Calculated properties

GaBP2 (R3m), -1% uniaxial strain along [0001]; MACE-MPA-0 (machine-learned potential) (remark: without LO-TO splitting); maximum zone-center phonon frequency (no LO-TO splitting): 559 1/cm
Sn2Ge2SSe3 (Pm), +1.8% shear strain between [010] and [001]; mBJ; hole conductivity effective mass (directional harmonic mean): 0.417 mₑ
SrLa3As3S (P-6m2); MACE-MPA-0 (machine-learned potential); cell volume per atom: 34 Å^3/atom
LiAu2CuSe2 (P-6m2); PET-OMAD-S (machine-learned potential); lowest zone-center optical phonon frequency (negative if imaginary): -68.14 1/cm
Ni3Sn4 (C2/m), at 3 GPa; DFT-PBE; d_max from Ni to its first coordination shell: 2.749 Å; relative change in volume ΔV/V_0: -2.823 %
TiAu2 (I4/mmm), -0.8% biaxial strain in the (001) plane; MACE-MPA-0 (machine-learned potential); cell volume per atom: 17 Å^3/atom; vs expt.: unstrained TiAu2 (I4/mmm): volume 16.74 Å³/atom (diffraction)
Pd (Fm-3m); DFT-PBE; density of states N(E) averaged over approximately E_F ± 0.2 eV: 2.231 states/eV per atom; average electron speed at the Fermi level: 2.781 10⁵ m/s; modulus of rigidity (Hill average): 43.60 GPa; E_Hill: 120.4 GPa; single-crystal elastic constant C11: 201.6 GPa; single-crystal elastic constant C12: 152.2 GPa; vs expt.: shear modulus 48.3 GPa, Young's modulus 121 GPa (fcc, 293 K, dynamic), C11 222.13 GPa (single crystal, 293 K, ultrasonic), C12 176.1 GPa (0 K, adiabatic)
ordered Ga0.5In0.5 (R-3m); MS2; density of states N(E) averaged over approximately E_F ± 0.2 eV: 0.354 states/eV per atom; average electron speed at the Fermi level: 14.36 10⁵ m/s
CeCu3GaAl (P2/m), +1.2% biaxial strain in the (010) plane; DFT (LDA); strain energy: 2.951 meV/atom; average in-plane stress (tensile positive): 2.493 GPa
ordered GeS0.5Se1.5 (C2), -1.2% biaxial strain in the (001) plane; DFT-PBEsol; hole conductivity effective mass (directional harmonic mean): 0.441 mₑ; strain energy: 0.974 meV/atom; average in-plane stress (tensile positive): -0.459 GPa
Sn3PtSe8 (P-3m1); r2SCAN+rVV10; formation energy: -0.4 eV atom⁻¹
Mn2IrPd (C2/m); DFT-PBE; density of states N(E) averaged over approximately E_F ± 0.4 eV: 0.978 states/eV per atom; maximum site-projected spin moment: 3.119 μB
CaCo2Ga3 (Cmcm); DFT-PBE; cell volume per atom: 17 Å^3/atom
Hf2ZrTaSi4 (Pmmm), at 12 GPa; PBE+SOC; density of states N(E) averaged over approximately E_F ± 0.2 eV: 0.493 states/eV per atom
ordered Sn0.75Ge0.25O2 (Pmmm), -1% biaxial strain in the (001) plane; rigid-ion Morse (force field); strain energy: 4.278 meV/atom; average in-plane stress (tensile positive): -6.133 GPa
MgZnSi2N4 (Pc); DFT-PBEsol; lattice parameter a: 5.021 Å; b-axis lattice constant: 5.264 Å; lattice constant c: 8.094 Å; ρ: 3.990 g cm⁻³; average nearest-neighbor distance: 1.825 Å; angle β between the conventional lattice vectors a and c: 128.2 °
SnSSe (P-3m1); r2SCAN+rVV10; theoretical minimum direct band gap: 1.246 eV
VIr2NbO8 (Pm); DFT-r2SCAN; spin polarisation near the Fermi level: 18.50 %; maximum site-projected spin moment: 1.356 μB
Sr2CuCrO4 (P4/mmm); DFT-r2SCAN (remark: not the ground state); density of states N(E) averaged over approximately E_F ± 0.2 eV: 0.310 states/eV per atom; spin polarisation near the Fermi level: 77.31 %; maximum site-projected spin moment: 3.353 μB
HgS (P63mc); DFT-r2SCAN; cell volume per atom: 26 Å^3/atom; vs expt.: HgS (F-43m): volume 25.05 Å³/atom (diffraction)
ordered Zr0.75Ti0.25N (P4/mmm); DFT-r2SCAN; cell volume per atom: 12 Å^3/atom
wurtzite GaP (P63mc), +1% uniaxial strain along [11-20], other dimensions held; SevenNet-0+D3(BJ) (machine-learned potential); lowest zone-center optical phonon frequency (negative if imaginary): 78.13 1/cm
Nb3Si (Pm-3m); PET-MAD-S 1.6 (machine-learned potential); cell volume per atom: 17 Å^3/atom; vs expt.: volume 18.79 Å³/atom (diffraction)
Cu (Fm-3m), +1% uniaxial strain along [111]; PET-OMat-S (machine-learned potential); cell volume per atom: 12 Å^3/atom; vs expt.: unstrained Cu (Fm-3m): volume 11.81 Å³/atom (diffraction)